Calculated properties

In experiments on CuCrO2 (R-3m), the bulk modulus is 156.7 GPa (powder, high-pressure X-ray diffraction).
Q: What does r2SCAN give for CuCrO2 [R-3m]?
A: The bulk modulus is 173 GPa.

Task: estimate the r2SCAN result for hexagonal RhSn [P6/mmm, no. 191].
Answer: bulk modulus 150 GPa

Q: What does r2SCAN+U give for tetragonal CrMoO4 [I4_1md, no. 109]?
A: The bulk modulus is 227 GPa.

Task: estimate the PBEsol result for monoclinic celsian BaAl2Si2O8.
Answer: bulk modulus 85 GPa

Task: estimate the r2SCAN result for rhombohedral LiRuO3 [R-3, no. 148].
Answer: bulk modulus 84 GPa

Task: estimate the r2SCAN+rVV10 result for AcCdAsSe [Pmmn].
Answer: bulk modulus 62 GPa

Q: What does r2SCAN+rVV10 give for trigonal Bi2Se [P-3m1, no. 164]?
A: The bulk modulus is 34 GPa.

Task: estimate the r2SCAN+rVV10 result for hexagonal MoPo2 [P6_3/mmc, no. 194].
Answer: bulk modulus 39 GPa